Calculated properties

mBEEF gives RbNaMgSe$_2$ in I$\bar{4}$m2 a formation enthalpy of -1.31 eV per atom. rVV10 predicts that Sb$_4$O$_4$SeS in Pm has a formation enthalpy of -0.94 eV per atom. SevenNet-l3i5 (machine-learned potential) predicts that Ti4Ag in I4/mmm has a formation enthalpy of -0.04 eV per atom. HSE06 hybrid DFT gives Ba2MgSe3 in Immm a formation enthalpy of -1.86 eV per atom. DFT-LDA predicts that TaPtSe$_3$Te in Cm (remark: doubtful: it includes the strain energy of another functional's geometry) has a formation enthalpy of -0.46 eV per atom. PET-OMat-S (machine-learned potential) predicts that Ca$_2$PdInN in P4/mmm has a formation enthalpy of -0.50 eV per atom. DFT-LDA gives WMoRu$_4$Ir$_2$ in Amm2 (remark: doubtful: it includes the strain energy of another functional's geometry) a formation enthalpy of -0.23 eV per atom. TM predicts that YNiCuSi$_2$ in I$\bar{4}$m2 has a formation enthalpy of -0.80 eV per atom. DFT-LDA gives Ba$_2$ZrTiO$_6$ in Fm$\bar{3}$m (remark: doubtful: it includes the strain energy of another functional's geometry) a formation enthalpy of -3.64 eV per atom. GGA-PBEsol predicts that CaPd$_3$Au$_2$ in P6/mmm has a formation enthalpy of -0.43 eV per atom. r2SCAN meta-GGA gives Ti$_2$VC$_2$Si in P3m1 a formation enthalpy of -0.85 eV per atom. r²SCAN+D3(BJ) predicts that HfTeSe$_2$S$_2$ in P$\bar{1}$ has a formation enthalpy of -0.84 eV per atom. DFT-LDA predicts that Ag3NiCu2Sn2 in Amm2 has a formation enthalpy of 0.09 eV per atom. SevenNet-l3i5 (machine-learned potential) gives LaCu$_2$BiO$_2$Se$_2$ in P4mm a formation enthalpy of -1.33 eV per atom. revTPSS predicts that Cu2MnSiSe2Te2 in Fmm2 (remark: doubtful: it includes the strain energy of another functional's geometry) has a formation enthalpy of -0.12 eV per atom. PBEsol+D3 predicts that BeCdGe$_2$P$_4$ in I$\bar{4}$ (remark: doubtful: it includes the strain energy of another functional's geometry) has a formation enthalpy of -0.18 eV per atom. PET-OMAD-S (machine-learned potential) gives ZrTi$_2$VN$_4$ in R3m a formation enthalpy of -1.73 eV per atom. GGA-PBEsol gives Nb$_4$AlSiN$_2$ in P$\bar{6}$m2 a formation enthalpy of -0.82 eV per atom. DFT-LDA predicts that LaYO$_2$BrI in Imm2 has a formation enthalpy of -3.26 eV per atom. HSE06 hybrid DFT predicts that TiTaNbMo$_3$ in Cmm2 has a formation enthalpy of -0.06 eV per atom. r2SCAN meta-GGA predicts that Cd$_2$SnSiN$_4$ in I$\bar{4}$ has a formation enthalpy of -0.29 eV per atom. RPA@PBEsol predicts that NbNi$_3$ in Pm$\bar{3}$m (remark: doubtful: it includes the strain energy of another functional's geometry) has a formation enthalpy of -0.10 eV per atom. When NbNi3 (Pmmn) is measured, the formation enthalpy is -127.2 kJ/mol (powder, calorimetry). PET-OMat-S (machine-learned potential) predicts that Ag2CdHfS2Te2 in Fmm2 has a formation enthalpy of -0.53 eV per atom. r2SCAN meta-GGA gives InBi in F-43m a formation enthalpy of -0.08 eV per atom. r²SCAN+D3(BJ) gives silica in C2/m (remark: doubtful: it includes the strain energy of another functional's geometry) a formation enthalpy of -2.88 eV per atom. In the lab, SiO2 (α) shows a formation enthalpy of -910.7 kJ/mol (single crystal, 298.15 K, calorimetry). optB86b-vdW gives NbNi$_2$ in Fd$\bar{3}$m a formation enthalpy of -0.20 eV per atom. DFT-LDA predicts that TaIrCoAl in R3m (remark: doubtful: it includes the strain energy of another functional's geometry) has a formation enthalpy of -0.57 eV per atom. r2SCAN meta-GGA predicts that silver antimony sulfide in Pnma has a formation enthalpy of -0.27 eV per atom. As measured, AgSbS2 (phase not stated) has a formation enthalpy of -103 kJ/mol (298 K, EMF). DFT-LDA predicts that Li$_3$POSe$_3$ in Cm has a formation enthalpy of -1.18 eV per atom. AM05 predicts that MgPbSn4Se6 in P2/m (remark: doubtful: it includes the strain energy of another functional's geometry) has a formation enthalpy of -0.55 eV per atom. DFT-LDA gives β-gallium selenide (relaxed from P63/mmc) (remark: doubtful: it includes the strain energy of another functional's geometry) a formation enthalpy of -0.56 eV per atom. When GaSe (phase not stated) is measured, the formation enthalpy is -38.5 kcal/mol (298 K). optB88-vdW gives Mg$_2$CdHg$_4$Se$_7$ in R3m (remark: doubtful: it includes the strain energy of another functional's geometry) a formation enthalpy of -0.53 eV per atom.